DFT results

## foordite (SnNb₂O₆)
HSE06 results
theoretical bandgap energy: 2.5 eV
experimental value: optical gap = 2.33 eV (roughly, with about 2.45 eV in most powders from a flux, at an unstated temperature, by diffuse reflectance)

## RbBiHf₂O₆ in R3, #146
r2SCAN results
theoretical bandgap energy: 4.0 eV

## Si₂H(OH) in Cm, #8
HSE06 results
theoretical bandgap energy: 2.0 eV
experimental value: Si2H(OH) (as-prepared planar siloxene): optical gap = 2.6 eV (approximate, as prepared, absorption taken as 1 minus reflection, diffuse reflectance)

## Li2Au3Sn in P-3m1
r2SCAN results
theoretical bandgap energy: 0.0 eV

## BaAl4S7 in P63mc
r2SCAN results
theoretical bandgap energy: 2.9 eV

## YInSb₂O₈ in P2/c, #13
an optimally tuned hybrid with spin-orbit coupling results
theoretical bandgap energy: 4.5 eV

## NaZn₃ScO₅ in P3m1, #156
HSE06 results
theoretical bandgap energy: 3.3 eV

## Na3Br3(ClO2)2 in C2/m
evGW0 results
theoretical bandgap energy: 4.6 eV

## DySCl in Pmmn, #59
HSE06 results
remark: 4f levels left out
theoretical bandgap energy: 3.8 eV

## LiY₃SiSe₇ in P6₃, #173
DD-r2SCANH with spin-orbit coupling results
theoretical bandgap energy: 3.0 eV

## YBi₂Se₄Cl in C2/m, #12
HSE06 results
theoretical bandgap energy: 1.8 eV

## AgInSiTe4 in I-4
HSE06 results
theoretical bandgap energy: 1.9 eV

## double perovskite Ca₂MgWO₆
DD-r2SCANH with spin-orbit coupling results
theoretical bandgap energy: 5.8 eV

## MgCo₄Ge₆ in I4̄2m, #121
r2SCAN results
theoretical bandgap energy: 0.0 eV

## Ti₉Rh₇ in Cm, #8
r2SCAN results
theoretical bandgap energy: 0.0 eV

## Ti₃In₅ in Cmmm, #65
r2SCAN results
theoretical bandgap energy: 0.0 eV

## NaMgF₃ in Cmcm, #63
HSE06 results
theoretical bandgap energy: 9.3 eV

## KZnP in P6₃/mmc, #194
r2SCAN results
theoretical bandgap energy: 1.4 eV

## ordered BiI₀.₅Br₀.₅ in C2/m, #12
HSE06 results
theoretical bandgap energy: 1.3 eV
experimental value: BiI0.5Br0.5 (alloy, C2/m): band gap = 0.1 eV (77 K, laser ARPES on cleaved)

## BiCuS2 in Pnma
HSE06 results
theoretical bandgap energy: 1.3 eV
experimental value: band gap = 1.65 eV (approximate value)

## Rb₃HfBiS₂ in Imm2, #44
HSE06 results
theoretical bandgap energy: 2.4 eV

## LiYSb₂ in P4/nmm, #129
r2SCAN+rVV10 results
theoretical bandgap energy: 0.0 eV

## RbNaSiO₃ in P2₁, #4
HSE06 results
theoretical bandgap energy: 5.8 eV

## Ba₃AsI₃ in Pm3̄m, #221
HSE06 results
theoretical bandgap energy: 1.4 eV